I-copper tungsten sulfide (I-42m, #121) by DD-r2SCANH with spin-orbit coupling → calculated band gap 2.56 eV [lab value: band gap 2.1 eV (powder, diffuse reflectance)]